[r²SCAN] tetragonal Cd3STe2 (space group I-4m2), biaxial ε∥ = +1%, (100) plane: volume per atom = 32 A^3/atom
[PBE] cubic AlN (space group Fm-3m): volume per atom = 8 A^3/atom; vs experiment: AlN (P63mc): volume = 10.43 Å³/atom (diffraction)